Simulation summary

CdGeN2 (cadmium germanium nitride), (11-20) thin film, thickness ≈ 8 Å, indices referred to the ordered cell by DFT-PBEsol → a 5.674 Å, cell parameter along the b axis 5.765 Å, average nearest-neighbour interatomic distance 1.912 Å, thickness t measured between outermost atomic centres 7.304 Å
CuCrS2 (copper chromium disulfide) in R3m, substitutional Pd on the Cu site, 1 of 7 replaced by DFT-PBEsol → a 3.463 Å, c-axis lattice parameter 18.18 Å, mean distance between the dopant and its 4 nearest neighbours 2.373 Å, volumetric strain based on volume per atom 0.334 %
ZrN (zirconium nitride) in P63/mmc by DFT-PBEsol → a 3.171 Å, c-axis lattice parameter 5.641 Å, mass density 7.112 g/cm³, average nearest-neighbour interatomic distance 2.311 Å, shortest interatomic distance 2.311 Å [experiment: ZrN (cubic, Fm-3m): density 7.32 g/cm³ (293 K)]
TiSi (titanium monosilicide), (010) thin film, thickness ≈ 12 Å by DFT-PBEsol → a 3.631 Å, cell parameter along the b axis 3.786 Å, average nearest-neighbour interatomic distance 2.624 Å, thickness t measured between outermost atomic centres 10.42 Å
VMoC in Cm, substitutional Nb on the vanadium site, doped with 12.5% niobium and biaxially strained by +1% in the (11-20) plane by DFT-PBE → a 5.217 Å, cell parameter along the b axis 2.990 Å, c-axis lattice parameter 4.622 Å, mean distance between the dopant and its 3 nearest neighbours 2.133 Å, volumetric strain based on volume per atom 0.841 %
ThNi2B2C in I4/mmm, substitutional Cu on the Ni site, 1 of 10 replaced by DFT (r2SCAN) → a 3.686 Å, mean distance between the dopant and its 4 nearest neighbours 2.168 Å, volumetric strain based on volume per atom 0.604 %
Sc2InN3 in P-3m1, +3% biaxial strain in the (0001) plane ({111} of the parent cubic lattice) by DFT (LDA) → a 3.287 Å, c-axis lattice parameter 7.568 Å
Cu3Au-type NaPb3, substitutional In on the Pb site, dopant: In, 16.7% by DFT-PBEsol → a 4.817 Å, mean distance between the dopant and its 12 nearest neighbours 3.406 Å, volumetric strain based on volume per atom -2.056 %
Ge5Si7 in R3 by DFT-PBEsol → a 6.753 Å, c-axis lattice parameter 19.32 Å
PbGeO4 in Pmn21 by DFT (LDA) → a 3.123 Å, cell parameter along the b axis 9.566 Å, c-axis lattice parameter 4.582 Å
ZrSiTe in P4/nmm, P substituting for Te, 1 in 16 by PBE+D3(BJ) → a 3.722 Å, c-axis lattice parameter 8.747 Å, mean distance between the dopant and its 4 nearest neighbours 2.646 Å, volumetric strain based on volume per atom -2.307 %
A15 Ta3Sn, substitutional Nb on the Ta site, 1 of 24 replaced by DFT-PBE → a 5.320 Å, mean distance between the dopant and its 14 nearest neighbours 3.094 Å, volumetric strain based on volume per atom -0.027 %
SrAlSi in P-6m2, substitutional In on the Al site, 1 of 8 replaced by DFT (r2SCAN) → a 4.278 Å, c-axis lattice parameter 4.774 Å, mean distance between the dopant and its 3 nearest neighbours 2.561 Å, volumetric strain based on volume per atom 1.213 %
Si8C5Ge3 in P-4 by DFT-PBEsol → a 4.823 Å, c-axis lattice parameter 9.428 Å
Ba2OI2 in Ibam, substitutional Se on the I site, dopant: Se, 12.5% by DFT-PBE → a 7.779 Å, cell parameter along the b axis 13.90 Å, c-axis lattice parameter 6.890 Å, mean distance between the dopant and its 10 nearest neighbours 3.823 Å, volumetric strain based on volume per atom -1.549 %
AgZn2 in P63/mmc by DFT (r2SCAN) (remark: doubtful: the k-mesh, or the interpolation on it, may be too coarse) → a 5.087 Å, c-axis lattice parameter 8.038 Å
H4CoO2Cl2 in C2/m by DFT (r2SCAN) (remark: doubtful: two programs disagree under PBEsol) → a 7.413 Å, c-axis lattice parameter 3.522 Å [experiment: a = 7.315, b = 8.544, c = 3.581 Å (electron diffraction, on the paper's own axes)]
Ca4Sb2Se in P-6m2 by DFT-PBEsol → a 4.951 Å, c-axis lattice parameter 11.20 Å, mass density 3.372 g/cm³, average nearest-neighbour interatomic distance 2.958 Å, shortest interatomic distance 2.808 Å
InGaSe2 in P-6m2 by PBE+D3(BJ) → a 3.896 Å, c-axis lattice parameter 16.39 Å
CaCo2O4 in Cmcm, substitutional H on the O site (next to 4 Co), 1 of 24 replaced by DFT (LDA) → a 2.905 Å, cell parameter along the b axis 9.283 Å, c-axis lattice parameter 9.368 Å, mean distance between the dopant and its 4 nearest neighbours 2.022 Å, volumetric strain based on volume per atom 0.029 %
C15 ZrV2 in Fd-3m, Mn substituting for V, 1 in 16 by DFT-PBEsol → a 7.246 Å, mean distance between the dopant and its 6 nearest neighbours 2.442 Å, volumetric strain based on volume per atom -0.609 %
CrMoN2 in P63/mmc, substitutional Sn on the Mo site, 1 of 8 replaced by DFT-PBE (remark: doubtful) → a 2.831 Å, c-axis lattice parameter 10.82 Å, mean distance between the dopant and its 6 nearest neighbours 2.289 Å, volumetric strain based on volume per atom 1.856 %
GaS, As substituting for S in a sheet, 1 in 18 by DFT-PBEsol → a 3.616 Å, thickness t measured between outermost atomic centres 4.677 Å, mean distance between the dopant and its 3 nearest neighbours 2.395 Å, change in the in-plane area per atom 1.607 %
NaI (sodium iodide) in R-3m by DFT-PBEsol → a 4.521 Å, c-axis lattice parameter 11.07 Å, mass density 3.811 g/cm³, average nearest-neighbour interatomic distance 3.196 Å, mean I–neighbor distance (6 nearest neighbors) 3.196 Å [experiment: NaI (cubic, Fm-3m): density 3.6689 g/cm³ (single crystal, 300 K)]
zinc-blende BP in F-43m by DFT-PBEsol → a 4.521 Å, mass density 3.004 g/cm³, average nearest-neighbour interatomic distance 1.957 Å, mean B–neighbor distance (4 nearest neighbors) 1.957 Å [experiment: a = 4.537 Å (zinc blende), density 2.97 g/cm³ (sphalerite, theoretical (X-ray) density)]
LuOs3B2 in P6/mmm, P substituting for B, 1 in 12 by DFT (r2SCAN) → a 5.525 Å, c-axis lattice parameter 3.040 Å, mean distance between the dopant and its 6 nearest neighbours 2.301 Å, volumetric strain based on volume per atom 1.739 %
MoN (molybdenum mononitride) in Amm2, substitutional W on the Mo site, doped with 12.5% tungsten and biaxially strained by -3% in the (10-10) plane by DFT-PBEsol → a 2.741 Å, cell parameter along the b axis 2.759 Å, c-axis lattice parameter 5.041 Å, mean distance between the dopant and its 6 nearest neighbours 2.119 Å, volumetric strain based on volume per atom 0.127 %
InGa3N4 in P3m1, substitutional Ge on the Ga site (site 2 of 3), dopant: Ge, 8.33% by DFT-PBEsol → a 3.268 Å, c-axis lattice parameter 10.77 Å, mean distance between the dopant and its 4 nearest neighbours 1.927 Å, volumetric strain based on volume per atom 0.821 %
WMoTe4 in Pmma by rev-vdW-DF2 → a 14.09 Å, cell parameter along the b axis 3.536 Å, c-axis lattice parameter 6.125 Å
InGa2As2Sb in Cm, substitutional Si on the Ga site, ε_biaxial = -1%, strain plane (001) in the ordered-cell basis, doping level 1/10 by DFT-PBEsol → a 7.313 Å, cell parameter along the b axis 12.54 Å, c-axis lattice parameter 4.149 Å, mean distance between the dopant and its 4 nearest neighbours 2.459 Å, volumetric strain based on volume per atom 0.097 %
CsRb3 in Fm-3m by DFT-PBEsol → a 11.33 Å, mass density 1.779 g/cm³, average nearest-neighbour interatomic distance 4.905 Å, shortest interatomic distance 4.905 Å
zinc-blende gallium phosphide by DFT-PBEsol → a 5.435 Å [experiment: a = 5.45 Å (zincblende, table headed low temperature)]